At the DFT (PBE) level, AgCuCl$_{2}$ [P3m1, trigonal] shows a mean atomic volume of 23 Å³/atom.
According to DFT (PBEsol), Zn$_{2}$AgBiO$_{4}$ [Pmc2$_{1}$, orthorhombic] (ε$_{biax}$ = +4.5% in the (001) plane) has a maximum first-shell bond length around oxygen of 2.174 angstrom and an out-of-plane strain normal to (001) of -2.713 %.
At the DFT (PBEsol) level, yttrium orthoaluminate (YAlO$_{3}$) [R$\bar{3}$, rhombohedral] (ε$_{biax}$ = +1% in the (0001) plane) shows a length of lattice vector a of 5.258 angstrom, a lattice parameter c of 14.20 angstrom, a ρ of 4.803 g cm⁻³, an average nearest-neighbor distance ⟨d$_{NN}$⟩ of 1.978 angstrom, a minimum first-shell distance around O of 1.928 angstrom and a maximum first-shell bond length around oxygen of 2.179 angstrom. In the lab, YAlO3 (orthorhombic, Pnma) shows a density of 5.35 g/cm³ (single crystal, undoped).
At the DFT (PBEsol) level, MnFeNi [P3m1, trigonal] (applied [0001]–[1$\bar{1}$00] shear of +3.6%) shows a calculated energy gap of 0.0 eV.
According to HSE06@PBE, 3R-tungsten disulfide [R3m, rhombohedral] has a calculated energy gap of 1.4 eV. When WS2 (R3m) is measured, the optical gap is 2.07 eV (3R).
At the DFT (PBEsol) level, trigonal CaCrMoO6 [P312] shows a net magnetic moment μ of 0.2 μB per atom.
According to MACE-MPA-0 (machine-learned potential), N-phase sodium niobate has an energy per atom referenced to the Pm$\bar{3}$m structure of -30.70 meV per atom.
At the B3LYP level, silver sulfide (Ag$_{2}$S) [Fm$\bar{3}$m, cubic] (remark: doubtful: the k-mesh, or the interpolation on it, may be too coarse) shows a calculated energy gap of 0.4 eV. In experiments on Ag2S (α, P21/c), the band gap is 0.9 eV (bulk, approximate value).
According to GFN1-xTB (tight binding), HfTi$_{3}$N$_{4}$ [R$\bar{3}$m, rhombohedral] (ε_[0001] = +1%, uniaxial) has an elastic strain energy of 0.826 meV per atom and an axial stress under uniaxial loading (tensile positive) of 2.819 GPa.
At the DFT (PBEsol) level, Ba$_{2}$HfO$_{4}$ [I4/mmm, tetragonal] (remark: doubtful) shows a ρ of 7.441 g cm⁻³.
According to DFT (PBE), Ga3AlAs4 [Amm2] (at 8 GPa) has a hole effective mass m$_{h}$* harmonically averaged over directions of 0.151 m0.
At the r2SCAN meta-GGA level, wurtzite AlN [P63mc] (+2.4% shear strain between [0001] and [11-20]) shows an average nearest-neighbor distance ⟨d$_{NN}$⟩ of 1.882 angstrom, a minimum first-shell distance around Al of 1.882 angstrom and a maximum first-shell bond length around aluminum of 1.899 angstrom.
According to RPBE, ScInAl$_{2}$O$_{6}$ [R3, rhombohedral] has a hole effective mass m$_{h}$* harmonically averaged over directions of 2.259 m0.
At the PBE+D3(BJ) level, Sn$_{2}$S$_{3}$Se [P3m1, trigonal] (ε$_{biax}$ = +1.5% in the (0001) plane) shows a mean atomic volume of 24 Å³/atom.
At the HSE06@PBE level, calcite-type zinc carbonate (ε$_{biax}$ = -1.5% in the (10$\bar{1}$0) plane) shows a calculated smallest valence-to-conduction band gap at the same k-point of 6.677 eV.
At the r2SCAN+rVV10 level, Ta$_{5}$W$_{5}$N$_{12}$ [P321, trigonal] shows a D(E) averaged from about 0.4 eV below to about 0.4 eV above E$_{F}$ of 0.344 states/eV per atom.
At the DFT (PBE) level, ScY$_{2}$InO$_{6}$ [R3, rhombohedral] shows a calculated smallest valence-to-conduction band gap at the same k-point of 3.812 eV.
At the DFT-LDA level, a two-dimensional crystal of tantalum disulfide (TaS$_{2}$) shows a work function φ of 6.2 eV.
According to rVV10, zinc tin nitride (ZnSnN$_{2}$) [P$\bar{6}$m2, hexagonal] (remark: doubtful) has an average v$_{F}$ of 2.759 10⁵ m/s.
According to B3LYP, MgCd$_{3}$Zn$_{4}$O$_{8}$ [Pm, monoclinic] (ε_[001] = +0.75%, uniaxial) has a calculated smallest valence-to-conduction band gap at the same k-point of 2.192 eV.
According to SevenNet-0+D3(BJ) (machine-learned potential), HfZr3O8 [P-42m] has an energy relative to the Amm2 ordering of -0.811 meV per atom.
At the mBJ level, MgZnO2 [Cm] (at 6 GPa) shows a hole effective mass m$_{h}$* harmonically averaged over directions of 1.614 m0.
At the DFT (PBE) level, CrB-type NdGa (ε$_{biax}$ = +1% in the (010) plane) shows a length of lattice vector a of 4.588 angstrom, a b-axis lattice constant of 11.22 angstrom, a lattice parameter c of 4.231 angstrom, a ρ of 6.525 g cm⁻³, an average nearest-neighbor distance ⟨d$_{NN}$⟩ of 2.929 angstrom and a minimum first-shell distance around Ga of 2.644 angstrom. Measurements on NdGa (Cmcm) find a = 4.435, b = 11.23, c = 4.182 Å (diffraction, on the paper's own axes).
At the PET-MAD-S 1.6+D3(BJ) (machine-learned potential) level, InAlN$_{2}$ [Pna2$_{1}$, orthorhombic] shows a ΔE$_{f}$ of -0.9 eV atom⁻¹.